VS₃ (P1̄, #2)
functional: PBEsol+DMFT
largest lasting magnetic moment of any d shell in the paramagnetic regime: 0.242 μB
instantaneous d-shell moment (maximum over sites): 1.793 μB

PtPdCu₆ (P4/mmm, #123), neutral copper vacancy (next to 8 Cu, 2 Pd and 2 Pt), 32-atom cell, from the pure elements
functional: r2SCAN+SOC
remark: doubtful: it includes the strain energy of another functional's geometry
formation enthalpy: 1.3 eV

MnFeAs(101̄0) surface (P6̄2m, #189), 16.1 Å film
functional: PBEsol
N(E) within ~0.2 eV of EF: 0.527 states/eV per atom
DOS spin polarization near EF: -43.63 %
largest atomic spin magnetic moment: 3.325 μB

Hf₃Te₂ (I4/mmm, #139), iridium substituting for hafnium (10-fold site), 1 in 15
functional: optB88-vdW
substitution energy: -0.1 eV

TaV₂W₂Si₁₀ (I4/mmm, #139)
functional: OFR2
N(E) within ~0.4 eV of EF: 0.282 states/eV per atom

Cu₃Al₂ (R3̄m, #166)
functional: PBEsol
volume per atom: 13 Å3/atom

CoNiCu₃(112̄0) surface (R3m, #160), 3.7 Å film
functional: SOGGA
workfunction: 4.5 eV

YB₂C(100) surface (Pbam, #55), 6.7 Å film
functional: MS-B86bl
N(E) within ~0.2 eV of EF: 0.152 states/eV per atom

Ta₅NbC₃ (P3m1, #156), molybdenum substituting for tantalum (site 4 of 5), 1 in 20
functional: PBEsol
substitution energy: 0.7 eV

Pt₄Ag (I4/m, #87)
functional: PBEsol
N(E) within ~0.2 eV of EF: 1.334 states/eV per atom

Sc₃Bi₂Se (C2/m, #12)
functional: HISS
N(E) within ~0.4 eV of EF: 0.326 states/eV per atom

La₃SnO₂ (I4/mmm, #139), neutral lanthanum self-interstitial, 30-atom cell
functional: HSE06
N(E) within ~0.4 eV of EF: 0.331 states/eV per atom

ScCo₂Ga₃ (Cmcm, #63)
functional: HSE06
volume per atom: 15 Å3/atom

Ba₂SrSn₂Sb₄ (C2/m, #12), germanium substituting for antimony (7-fold site), 1 in 16
functional: LDA
N(E) within ~0.4 eV of EF: 0.273 states/eV per atom

Pt₃Sb₂(110) surface (Ibam, #72), 11.1 Å film
functional: HSE03
N(E) within ~0.2 eV of EF: 0.347 states/eV per atom

Ga₃TeSeS, aluminum substituting for gallium (next to 1 Ga, 1 S and 2 Te) in a sheet, 8.33% Al
functional: PBEsol
remark: doubtful
valence band maximum below the vacuum level: 5.2 eV

antimony oxysulfide (Sb₂OS₂) (Cmc2₁, #36), (110) facet, 3.7 Å film
functional: PBEsol
valence band maximum below the vacuum level: 5.7 eV

AuTlBr₄ (C2/m, #12), 2D slab, 4 layers
functional: r2SCAN+rVV10
valence band maximum below the vacuum level: 6.9 eV

MgHgTe₂(110) surface (I4̄2d, #122), 6.8 Å film
functional: r2SCAN
CBM depth below vacuum: 3.7 eV

Ta3NbW4 (I4mm)
functional: WC
remark: doubtful: it includes the strain energy of another functional's geometry
formation energy referenced to the P4/nmm phases of NbW and TaW: -0.291 meV per atom

SrMg₅ (P6/mmm, #191)
functional: r2SCAN+SOC
N(E) within ~0.4 eV of EF: 0.549 states/eV per atom

rock salt magnesium telluride
functional: MS1
volume per atom: 26 Å3/atom
measured: MgTe (P63mc): volume = 33.00 Å³/atom (diffraction)

MgHgI₂ (P6₃/mmc, #194), chlorine substituting for iodine, 6.25% Cl
functional: HSE06
remark: doubtful: the cells may differ in a second way, such as a distortion that only some of them made, so their differences needn't come from the stated change
calculated widest band gap in the vicinity of the Fermi level: 3.463 eV
calculated electronic gap between occupied and empty levels: 3.463 eV

IrPTe (Pca2₁, #29)
functional: PBEsol
electron effective mass: 0.55 mₑ

TiTa2Ru4Al (R-3m), (11-20) surface, 6.5 Å film
functional: WC
remark: doubtful: it includes the strain energy of another functional's geometry
surface energy per unit area: 2.9 J m-2

VMn₂Ga (Fm3̄m, #225)
functional: PBEsol+DMFT
largest lasting magnetic moment of any d shell in the paramagnetic regime: 1.678 μB
instantaneous d-shell moment (maximum over sites): 2.607 μB
quasiparticle mass renormalisation: 3.261

Fe₅AgGe₂ (R3m, #160), close pair
functional: r2SCAN
remark: doubtful
binding energy Eb of the defect pair (negative for attraction): 0.359 eV

germanium monoxide (GeO) (Pca2₁, #29), 2D slab, 2 layers
functional: PBEsol
calculated minimum direct band gap: 2.227 eV

Au₅Cu₇ (C2/m, #12), neutral interstitial oxygen atom, 36-atom cell
functional: r2SCAN
N(E) within ~0.4 eV of EF: 0.272 states/eV per atom

LuCuO₂ (R3̄m, #166)
functional: r2SCAN
calculated energy gap: 2.7 eV

Ti₂WNb₂C₅ (R3m, #160), neutral carbon vacancy (next to 3 Nb and 3 Ti), 40-atom cell
functional: HSE06
N(E) within ~0.4 eV of EF: 0.230 states/eV per atom

Pb₅SSe₂Te₂ (C2/m, #12)
functional: PET-MAD-S 1.6 (machine-learned potential)
volume per atom: 31 Å3/atom